Simulation summary

## alpha-TiNBr [No. 59]
LDA results
average volume per atom: 17.3 Å³ per atom
measured: volume = 18.26 Å³/atom (diffraction)

## NaBa₂BiO [No. 123]
PBEsol, quasi-harmonic to first order results
mean linear thermal expansivity at 300 K calculated with the PBEsol functional: 20.8 ppm/K
Grüneisen γ (PBEsol, 300 K): 1.76

## La₂MgSnO₆ [No. 148]
r2SCAN results
density ρ: 6.66 g/cm³
E_hull (compound itself excluded from the hull): 14 meV atom⁻¹
cohesive energy per atom: 6.05 eV atom⁻¹

## NaYSi₂ [No. 38]
r2SCAN results
magnetic moment: 0.00 μB/atom

## VNiP [No. 189]
PBEsol results
direction-averaged CLTE (PBEsol, full QHA, T = 300 K): 8.9 ppm/K
fraction of the positive thermal expansion canceled by negative-Grüneisen modes at 300 K (PBEsol): 0.0 %

## SrPd₅ [No. 191]
r2SCAN results
resistivity ρ at 300 K: 20.6 μΩ-cm

## BiTaO₄ [No. 13]
r2SCAN results
optical permittivity ε_opt: 5.73
frequency of the softest optical mode at the Brillouin-zone center: 55 1/cm
ω_max(Γ) with LO–TO splitting: 783 1/cm

## NaTlS [No. 129]
HSE06 results
optical permittivity ε_opt: 6.38
frequency of the softest optical mode at the Brillouin-zone center: 43 1/cm
ω_max(Γ) with LO–TO splitting: 270 1/cm
average polar-mode frequency ⟨ω⟩: 64 1/cm